Computed values

2H-WS2 (space group No. 194), carriers: both by PBEsol, with HSE06's band energies -> momentum relaxation time of holes 250 fs, size of the Seebeck coefficient with 10¹⁸ holes per cm³, by that model 380 μV/K, acoustic phonons' share of the holes' resistance, to the nearest 5% 65 %, holes' density-of-states mass on HSE06's bands 0.62 mₑ, ambipolar mobility 310 cm²/(V s)
calcium copper vanadium oxide (CaCu2V2O8) (space group No. 14) by r²SCAN+U, from the elastic constants -> longitudinal sound speed of a polycrystal 5.47 km/s, shear sound speed of a polycrystal 2.83 km/s, Debye temperature from the elastic constants 387 K
Heusler Co2MnSi (space group No. 225) by r2SCAN -> formation energy -0.49 eV per atom; vs expt.: formation enthalpy = -169 kJ/mol (at 298 K, by direct synthesis calorimetry)
magnesium zinc sulfide (MgZn2S3) (space group No. 36) by HSEsol -> static dielectric constant 7.5
CaAl2Si2 (space group P-3m1) by r2SCAN -> bulk modulus 67 GPa
Ge2TeSe2 (space group No. 9) by a fit to the RPA's screening (on r²SCAN's bands) -> inverse range of the screening 1.07 Å⁻¹
HfZr5Si4 (space group P4/m), (100) surface by r2SCAN -> surface energy 2.14 J/m²
bismuth scandium telluride (BiSc3Te2) (space group No. 71) by r²SCAN, for the best-conducting or the mean polarisation (remark: above a zero of ε1 at 1.23 eV that is too damped to count) -> energy of the lowest plasmon for the best-conducting or the mean polarisation 16.13 eV
Ga4GeO7 (space group No. 31) by r2SCAN -> electronic permittivity by r2SCAN 3.37
Ba-Ag-Ga compound BaAgGa6 (space group No. 123) by isotropic Eliashberg theory in r²SCAN -> superconducting temperature by isotropic Eliashberg theory 1.3 K
thallium titanium oxide (Tl2TiO3) (space group No. 62) by r²SCAN+U -> shear modulus 15 GPa, Young's modulus 37 GPa
magnesium cadmium zinc telluride (Mg2CdZn2Te5) (space group No. 119) by Meep, on r²SCAN with the gap of HSE06 -> efficiency of a flat lens's zone at 633 nm 70.2 %